Calculated properties

Within DFT (PBEsol), a 2D slab of SeTe3W2 (+1.5% biaxial strain in its plane) (remark: doubtful) is found to have a conduction band minimum below the vacuum level of 4.5 eV.

Cd2O8SSe (Pm, No. 6) (-1% biaxial strain in the (001) plane) was studied in DFT (PBE), where its strain energy equals 1.018 meV per atom and its mean in-plane stress σ∥ (positive = tensile) equals -0.957 GPa.

As measured, Rh (Fm-3m) at ambient pressure has a volume of 13.75 Å³/atom (diffraction). hcp rhodium (at 1.5 GPa) was studied in r2SCAN meta-GGA, where its average volume per atom equals 14 Å³ per atom.

Within HSE06@PBE, GeO12Si4Sn (C2, No. 5) (at 2 GPa) is found to have a calculated minimum vertical band gap of 5.800 eV.

TiAs (Fm-3m) was studied in PET-OMat-S (machine-learned potential), where its ΘD (elastic) equals 375.5 K.

delta-molybdenum mononitride (P6_3mc, No. 186) (-1.5% biaxial strain in the (0001) plane, other dimensions held) was studied in DFT (PBE), where its average nearest-neighbor distance ⟨dNN⟩ equals 2.135 angstrom, its minimum distance from N to its nearest neighbors equals 2.119 angstrom and its distance from nitrogen to the furthest atom in its first coordination sphere equals 2.207 angstrom.

Within MACE-MPA-0 (machine-learned potential), BaSrTi2O6 (BST50) (I4mm, No. 107) is found to have an average volume per atom of 13 Å³ per atom.

O4SiSn (R-3m, No. 166) was studied in r2SCAN meta-GGA, where its average volume per atom equals 22 Å³ per atom.

Within CHGNet 0.3.0 (machine-learned potential), HfSi2Ti (P2_1/m, No. 11) (+0.8% biaxial strain in the (001) plane) is found to have an average volume per atom of 16 Å³ per atom.

Ge3Si13 (Cm, No. 8) (+1% uniaxial strain along [100]) was studied in GFN1-xTB (tight binding), where its electron band mass equals 0.37 m0.

AlGa3La2Ni2 (Amm2, No. 38) (+3% biaxial strain in the (010) plane) was studied in DFT (PBE), where its average volume per atom equals 21 Å³ per atom.

As2CaNi2 (I4/mmm, No. 139) was studied in r2SCAN meta-GGA, where its D(E) averaged from about 0.2 eV below to about 0.2 eV above EF equals 0.489 states/eV per atom.

Within SevenNet-l3i5 (machine-learned potential), GeMg4O8Si (P3m1, No. 156) is found to have a lowest ω_opt(Γ) (< 0 if imaginary) of 131.6 1/cm.

Within LAK, N6Sc5Y (Pmmm, No. 47) is found to have a calculated energy gap of 0.6 eV.

Zn2SeTe (P3m1) was studied in DFT (PBEsol), where its directionally averaged hole effective mass (harmonic mean) equals 0.227 m0.

Within DFT (PBE), zinc blende mercury telluride (-0.8% uniaxial strain along [110]) is found to have a lowest ω_opt(Γ) (< 0 if imaginary) of 96.93 1/cm.

Within DFT (PBE), SnPbSTe (R3m) is found to have an average volume per atom of 30 Å³ per atom.

Within HSE06+D3(BJ)-ATM, LaAsO4 (lanthanum arsenate) (I4_1/amd, No. 141) is found to have a calculated minimum vertical band gap of 6.084 eV.

Within DFT (PBE), Fe2NiYZn2 (P6/mmm, No. 191) is found to have a largest local magnetic moment (spin contribution) of 2.280 Bohr magnetons.

Within DFT (PBEsol), Pb2SiGe3 (Cm) (+1.2% uniaxial strain along [001]) is found to have an average volume per atom of 28 Å³ per atom.

Measurements on unstrained C2Mn5 (C2/c) find a volume of 9.66 Å³/atom (298 K, diffraction). C2Mn5 (C2/c, No. 15) (+1.5% biaxial strain in the (001) plane) was studied in MACE-MPA-0 (machine-learned potential), where its average volume per atom equals 9 Å³ per atom.

Within rVV10, Sn3TiS5Se3 (P3m1) is found to have a ΔHf of -0.6 eV/atom.

In the lab, Ge (Fd-3m) shows a Poisson's ratio of 0.28, a longitudinal speed of sound of 5400 m/s (low frequency), a transverse speed of sound of 3.26 km/s and a Debye temperature of 360 K (approximate value). simple cubic Ge (Pm-3m) was studied in DFT (PBEsol), where its elastic stiffness c44 equals 12.25 GPa, its Voigt-Reuss-Hill Poisson ratio ν_VRH equals 0.353, its polycrystalline P-wave velocity equals 4.247 km/s, its vt (polycrystal) equals 2.023 km/s and its ΘD (elastic) equals 253.8 K.

As3B2Ga4N3 (Cm, No. 8) (on the lattice of Ga4B2N3Sb3) was studied in DFT (PBEsol), where its calculated energy gap equals 0.0 eV.